Computed values

formula, space group, system, experiment, theory, remark, result
Mo2PbSrO8, "I-4, #82", -, -, HSE06, -, volume 15.0 Å³ per atom
defect chalcopyrite CdAl2Se4, I-4, -0.8% biaxial strain in the (001) plane, -, r2SCAN, -, mean electron mass 0.21 electron masses
SnTiAgS4, "Imma, #74", under uniaxial strain of +1% in the [001] direction, -, LDA, -, density of states within about 0.4 eV of the Fermi level 0.330 states/eV per atom
ordered NbSe0.5S0.5, "Cm, #8", ε_biax = +1% in the (001) plane, -, r2SCAN, -, "density of states within about 0.4 eV of the Fermi level 0.625 states/eV per atom; energy relative to the unstrained cell 3.109 meV/atom; mean in-plane stress, positive in tension 3.186 GPa"
Ta3Ba4NaO12, "Im-3m, #229", shear strain of +3% between the [110] and [001] directions, -, HSE06, doubtful: the result may have an error that comes from the set-up or the analysis, mean electron mass 0.77 electron masses
AlSr2BaO4F, "I4/mcm, #140", "under biaxial strain of -2.4% in the (110) plane, other dimensions fixed", -, PBEsol, -, mean electron mass 1.24 electron masses
CS2, P42/mnm, at 6 GPa, -, HSE06+D3, -, theoretical smallest direct gap 3.021 eV
AuSrAs, "P-6m2, #187", 1.5 GPa, -, vdW-DF3-opt2, -, density of states within about 0.2 eV of the Fermi level 0.141 states/eV per atom
Ag3KRb2Sb2, "R-3m, #166", -, -, PBEsol+D3, doubtful: it includes the strain energy of another functional's geometry, energy of formation -0.24 eV per atom
Ru3Ta, "I4/mmm, #139", -, -, r2SCAN, -, bulk modulus 297 GPa
tristrontium aluminate (Sr3Al2O6), "I4/mmm, #139", -, Sr3Al2O6 (Pa-3): band gap = 6.3 eV, HSE06, -, theoretical band gap 3.60 eV
AtIBr2, "Cmc21, #36", 2 GPa, -, HSE06+D3(BJ), -, theoretical smallest direct gap 1.038 eV
Ti2Au2C, R-3m, -, -, vdW-DF3-opt2, -, energy of formation -0.62 eV per atom
AgCo3Ru, "R3m, #160", 2 GPa, -, r2SCAN, -, lattice constant a 2.625 Å; lattice constant c 32.16 Å; density 10.01 g/cm³; mean distance to the nearest neighbour 2.509 Å; shortest distance from Co to its first shell of neighbours 2.433 Å; longest distance from Co to its first shell of neighbours 2.753 Å
Mg3HgZnSe5, R3m, -, -, vdW-DF-C09, -, hole mass (harmonic mean over directions) 0.311 m_e
Co5CuAl4, P4/mmm, -, -, PET-OMat-S (machine-learned potential), -, shear modulus (Hill average) 99.01 GPa; Young's modulus (Hill average) 249.7 GPa; elastic constant C11 250.5 GPa; elastic constant C12 137.7 GPa; elastic constant C13 132.2 GPa; elastic constant C33 260.4 GPa
Sc4RhCu3, P4/mmm, -, -, r2SCAN, -, energy of formation -0.48 eV per atom
Zn2Cd4MgTe7, "Imm2, #44", under uniaxial strain of -1% in the [100] direction, -, r2SCAN, -, "hole mass (harmonic mean over directions) 0.274 m_e; energy relative to the unstrained cell 0.538 meV/atom; uniaxial stress, positive in tension -0.466 GPa"
ordered Cd0.25Zn0.75O, "R-3m, #166", ε_biax = -2% in the (0001) plane, "Cd0.25Zn0.75O (alloy, P63mc): band gap = 2.46 eV (film, near-band-edge luminescence)", PBEsol+D3, -, theoretical band gap 0.40 eV
Ni7Fe6Pt, "P4/mmm, #123", 4.5 GPa, -, BEEF-vdW, "doubtful: the average over energy may be far from the value at the Fermi level itself, and can even change the other way", density of states within about 0.4 eV of the Fermi level 0.854 states/eV per atom
ZnSc2LuN, "P4/mmm, #123", -, -, PBEsol, -, density of states within about 0.2 eV of the Fermi level 0.887 states/eV per atom; shear modulus (Hill average) 75.38 GPa; Young's modulus (Hill average) 183.3 GPa; elastic constant C11 200.3 GPa; elastic constant C12 80.74 GPa; elastic constant C13 44.31 GPa
Au5Mg2P2, "P4/mmm, #123", constrained to the Mg2Pd5P2 lattice, -, r²SCAN+rVV10, -, density of states within about 0.2 eV of the Fermi level 0.199 states/eV per atom
Pb2Co2Ir2FeMn, "P-4m2, #115", constrained to the MnFeIr2Co2Ga2 lattice, -, r2SCAN, -, mean distance to the nearest neighbour 2.549 Å; mean distance from the Pb site to its 8 nearest neighbours 2.556 Å
Pt2Pd3Cu, P4/mmm, "+1.6% uniaxial strain along [100], other dimensions held", -, r2SCAN, -, "density of states within about 0.2 eV of the Fermi level 1.450 states/eV per atom; energy relative to the unstrained cell 3.455 meV/atom; uniaxial stress, positive in tension 4.595 GPa"
TeSe2, "P41212, #92", -, -, HSE06+D3(BJ), -, volume 28.1 Å³ per atom
Zn2HgMg3S6, "Cm, #8", -, -, PBEsol0, -, theoretical smallest direct gap 3.512 eV
YNiCu, Pmma, -, -, PBEsol, -, volume 17.2 Å³ per atom
HgAg2SiSe4, "I-42m, #121", -, -, r2SCAN, -, lattice constant a 5.869 Å; lattice constant c 12.02 Å; density 6.099 g/cm³; mean distance to the nearest neighbour 2.433 Å
Cd2InSbO6, R3, -, -, optPBE-vdW, -, energy of formation -1.50 eV per atom
Mo3NbTa2, "I4/mmm, #139", "I4/mmm configuration, 56% heteroatomic pairs", -, PBEsol, -, theoretical band gap 0.00 eV
RuSnSr2O6, "C2/m, #12", -, -, LAK, doubtful: it includes the strain energy of another functional's geometry, energy of formation -2.31 eV per atom
carbon dioxide (CO2), "Pbcn, #60", ε_biax = -2.25% in the (100) plane, "unstrained CO2 (Pa-3): volume = 14.82 Å³/atom (150 K, diffraction)", HSE06+D3, -, volume 15.0 Å³ per atom